With PBE0, we obtain for black orthorhombic PbCsI3 (at the r2SCAN+rVV10 geometry) a theoretical least direct gap of 2.93 eV. Calculations on 1T-TiSe2 with r²SCAN yield a formation energy of -1.30 eV per atom. With r²SCAN, we obtain for Ag2PdO2 (Immm) a volume of 13.7 Å³ per atom. Experimentally, Ag2PdO2 (Immm) has a volume of 13.56 Å³/atom (diffraction). Calculations on tetragonal InTlSe2 with HSE06, corrected for spin-orbit coupling yield a theoretical least direct gap of 1.04 eV. In the lab, it shows a smallest direct gap of 1.36 eV (TlSe type, single crystal, forbidden direct transition, extrapolated to zero pressure, optical absorption). Calculations on Ca2Ta2O7 (C2) with HSE06, corrected for spin-orbit coupling yield a theoretical band gap of 4.81 eV. With MS2, we obtain for Mn7SiO12 (I41/acd) a net magnetic moment of 0.15 μB per atom. With PBE0, we obtain for perite BiPbO2Cl a theoretical band gap of 3.83 eV. Experimentally, it has an optical gap of 2.45 eV (at an unstated temperature, by diffuse reflectance, on a powder). Calculations on ZrTe3O8 (Ia-3) with RPBE (remark: of the electrons alone, at long wavelengths) yield a refractive index of 2.08 and a birefringence of 0.000. Calculations on body-centered tetragonal NbO2 (I41/a) with HSE06+D3 yield a theoretical least direct gap of 1.59 eV. Calculations on SrN6 (Fddd) with PBE0 yield a static dielectric constant of 6.6. Experimentally, SrN6 (Fddd) has a static permittivity of 8.3. Calculations on wurtzite-derived ZnSiN2 with BLYP yield a formation energy of -0.68 eV per atom. With r²SCAN, we obtain for cubic Y2O3 (Ia-3) a cohesive energy of 7.22 eV per atom. In experiments on Y2O3 (Ia-3), the cohesive energy is 7.21 eV per atom (with the zero-point motion left in, extrapolated to 0 K, from enthalpies of formation and atomisation). Calculations on body-centered cubic V with revPBE+D3 yield a bulk modulus of 207 GPa. Measurements on V (Im-3m) find a bulk modulus of 158 GPa. With SCAN, we obtain for cubic BaSnO3 (Pm-3m) a bulk modulus of 156 GPa. Experimentally, it has a bulk modulus of 145.8 GPa (polycrystal, 95% dense, ultrasonic pulse-echo). Calculations on L12 Pd3La with LAK yield a lattice constant a of 4.323 Å. When Pd3La (Pm-3m) is measured, a = 4.234 Å (diffraction). Calculations on Ba3GeS5 (Pnma) with revPBE yield a volume of 29.5 Å³ per atom. In experiments on Ba3GeS5 (Pnma), the volume is 27.49 Å³/atom (296 K, diffraction). Calculations on epsilon-TeI4 with GGA-PBE yield a lattice constant a of 18.296 Å and a lattice constant c of 12.258 Å. Experiment gives TeI4 (I41/amd) a = 16.12, c = 11.2 Å (tetragonal, X-ray diffraction). With GGA-PBEsol, we obtain for Ga2SrS4 (Fddd) (remark: of the electrons alone, at long wavelengths) a refractive index of 2.35 and a birefringence of 0.257. With r2SCAN+rVV10, we obtain for tetragonal BiOBr a cohesive energy of 3.59 eV per atom. With optB86b-vdW, we obtain for rock-salt YS (Fm-3m) a bulk modulus of 101 GPa. In the lab, YS (Fm-3m) shows a bulk modulus of 93 GPa (powder, high-pressure energy-dispersive XRD). Calculations on filled skutterudite Fe4PrP12 with vdW-DF2 (remark: 4f moments left out) yield a net magnetic moment of 0.00 μB per atom. Calculations on CaIrO3 (Cmcm) with r2SCAN+D4 yield an isotropic shear modulus of 84.0 GPa, an isotropic Young's modulus of 219 GPa, an isotropic Poisson's ratio of 0.301, an elastic constant C11 of 423 GPa, an elastic constant C12 of 105 GPa and an elastic constant C13 of 80.0 GPa. Calculations on LiClO4 (Pnma) with PET-OMat (a learned potential that was trained on PBE), at its own relaxed structure and not DFT's yield a volume of 12.6 Å³ per atom. In experiments on LiClO4 (Pnma), the volume is 11.91 Å³/atom (173 K, diffraction). Calculations on orthorhombic EuF3 with r2SCAN+D3 yield a spin moment of Eu of 5.90 μB.